Calculated properties

1. trigonal GeSi5C6 in P3m1: r2SCAN (remark: doubtful: it includes the strain energy of another functional's geometry) E_f -0.24 eV atom⁻¹
2. rhombohedral ZrTa in R-3m: EAM (force field) (remark: without LO-TO splitting) maximum zone-center phonon frequency (no LO-TO splitting) 165 cm-1
3. hexagonal CoCu in P-6m2: PBEsol (remark: doubtful) total magnetic moment per atom 0.84 μB/atom
4. hcp Re in P63/mmc, +1.5% biaxial strain in the (0001) plane: r2SCAN density of states within about 0.2 eV of the Fermi energy 0.829 states/eV per atom, elastic strain energy 15.14 meV atom⁻¹, half-trace of the in-plane stress tensor (compression negative) 10.21 GPa
5. cubic Ca3PH3 in Pm-3m, keeping the Ca3PF3 lattice: PBE orientationally averaged effective hole mass (harmonic average) 1.228 m0
6. tetragonal ordered Hf0.5Ti0.5SiO4 in I-4m2: SevenNet-0+D3(BJ) (machine-learned potential) average volume per atom 10.4 Å^3/atom
7. orthorhombic AgCu2Al in Imm2, -1.6% [001] uniaxial strain: PET-MAD-S 1.6 (machine-learned potential) average volume per atom 13.6 Å^3/atom
8. monoclinic ordered LiCl0.75Br0.25 in C2/m, -1.2% (010) biaxial strain: PBE average volume per atom 17.7 Å^3/atom
9. tetragonal TiTaRu2 in P4/mmm: PBE average volume per atom 15.3 Å^3/atom
10. MoS2, 2D sheet: r2SCAN me* 0.43 m0
11. cubic Na3PS4: PBEsol+D3 average volume per atom 20.2 Å^3/atom [lab value: Na3PS4 (P-421c): volume 21.44 Å³/atom (300 K, diffraction)]
12. trigonal RbAu3Se2 in P-3m1, +3.6% (0001) biaxial strain: revPBE orientationally averaged effective hole mass (harmonic average) 0.736 m0, elastic strain energy 4.956 meV atom⁻¹, half-trace of the in-plane stress tensor (compression negative) 0.640 GPa